DFT results

compound & symmetry & system & functional & result & expt. \\
\hline
Bi2O2Se & I4/mmm & - & PBEsol & lattice parameter a 3.871 angstrom; lattice constant c 12.13 angstrom; D$_{calc}$ 9.660 g/cm3; mean nearest-neighbor separation 2.502 angstrom; smallest interatomic separation 2.313 angstrom & a = 3.88, c = 12.16 Å (tetragonal layered) \\
rock-salt hafnium(III) nitride & Fm$\bar{3}$m & - & PBE & lattice parameter a 4.542 angstrom; D$_{calc}$ 13.65 g/cm3; mean nearest-neighbor separation 2.271 angstrom; average bond length from N to its 6 closest atoms 2.271 angstrom & a = 4.52 Å (experimental value quoted from Structure Reports), density = 13.84 g/cm³ (fcc, theoretical density) \\
Y2Sc3InN6 & Cm & - & PBEsol & lattice parameter a 16.93 angstrom; lattice parameter b 3.288 angstrom; lattice constant c 5.714 angstrom & - \\
ordered Ge$_{0.2}$Si$_{0.8}$ & R3m & Ga substituting for Ge (site 1 of 2), 16.7% Ga & PBEsol & lattice parameter a 3.870 angstrom; lattice constant c 47.51 angstrom; average distance from the dopant site to its 4 nearest neighbors 2.378 angstrom; change in average atomic volume 0.050 % & - \\
ordered Zr$_{0.5}$Ti$_{0.5}$Si & Pmn2$_1$ & - & PBE & lattice parameter a 3.727 angstrom; lattice parameter b 6.771 angstrom; lattice constant c 5.184 angstrom; D$_{calc}$ 4.957 g/cm3; mean nearest-neighbor separation 2.544 angstrom; smallest interatomic separation 2.442 angstrom & - \\
Pb3S2Se & Cmmm & In substituting for Pb (site 2 of 4), 8.33% In & PBE & lattice parameter a 6.098 angstrom; lattice parameter b 18.20 angstrom; lattice constant c 6.036 angstrom; average distance from the dopant site to its 6 nearest neighbors 2.978 angstrom; change in average atomic volume -0.704 % & - \\
ordered Ge$_{1.5}$Si$_{1.5}$N$_4$ & R3 & Bi substituting for Si, 1 in 6 & PBEsol & lattice parameter a 9.541 angstrom; lattice constant c 5.838 angstrom; average distance from the dopant site to its 4 nearest neighbors 2.192 angstrom; change in average atomic volume 5.918 % & - \\
TiSSe & P3m1 & Cl substituting for Se (site 3 of 3), 1 in 12 & PBE+D3(BJ) & lattice parameter a 3.414 angstrom; lattice constant c 17.27 angstrom; average distance from the dopant site to its 3 nearest neighbors 2.509 angstrom; change in average atomic volume 0.395 % & - \\
ordered Na$_{0.5}$Li$_{0.5}$Ta$_{0.5}$Nb$_{0.5}$O$_3$ & R3 & Ni substituting for Li, 1 in 4 & PBE & lattice parameter a 5.388 angstrom; lattice constant c 13.96 angstrom; average distance from the dopant site to its 6 nearest neighbors 2.200 angstrom; change in average atomic volume 0.065 % & - \\
BaSn$_5$ & P6/mmm & - & r2SCAN & lattice parameter a 5.396 angstrom; lattice constant c 7.229 angstrom; D$_{calc}$ 6.658 g/cm3; mean nearest-neighbor separation 3.140 angstrom; smallest interatomic separation 2.945 angstrom & a = 5.368, c = 7.097 Å (hexagonal, AlB2-derived variant, 300 K, powder x-ray diffraction with Si internal standard) \\
hcp iridium & - & substitutional Pt atom, 1 in 36 & PBEsol & lattice parameter a 2.721 angstrom; lattice constant c 4.420 angstrom; average distance from the dopant site to its 12 nearest neighbors 2.735 angstrom; change in average atomic volume 0.186 % & - \\
BaGa2H2 & P-3m1 & - & PBE & lattice parameter a 4.553 angstrom; lattice constant c 4.937 angstrom & a = 4.529, c = 4.899 Å \\
niobium monohydride & I4/mmm & - & PBEsol & lattice parameter a 3.159 angstrom; lattice constant c 3.922 angstrom; D$_{calc}$ 7.970 g/cm3; mean nearest-neighbor separation 1.961 angstrom; smallest interatomic separation 1.961 angstrom & NbH (phase not stated): density = 7.6 g/cm³ \\
tungsten triselenide & P4/ncc & - & PBE+D3(BJ) & lattice parameter a 6.202 angstrom; lattice constant c 11.61 angstrom; D$_{calc}$ 6.257 g/cm3; mean nearest-neighbor separation 2.355 angstrom; average bond length from W to its 5 closest atoms 2.417 angstrom & - \\
N$_4$Nb$_3$Ti & P$\bar{6}$m2 & - & PBE & lattice parameter a 2.948 angstrom; lattice constant c 11.33 angstrom & - \\
ordered Sn$_{0.25}$Si$_{0.75}$O$_2$ & C2/m & - & LDA & lattice parameter a 8.507 angstrom; lattice parameter b 5.657 angstrom; lattice constant c 4.326 angstrom & - \\